[PBE] Nb2P5 in Pnma, no. 62, (001) biaxial strain, ε = -0.5%: maximum first-shell Nb–neighbour separation r_max = 2.991 Å, lattice strain Δd/d0 of the (001) planes = 0.248 %
[CHGNet 0.3.0 (machine-learned potential)] anatase-type ZrO2: volume = 15 Å3/atom; vs lab value: ZrO2 (P21/c): volume 11.70 Å³/atom (diffraction)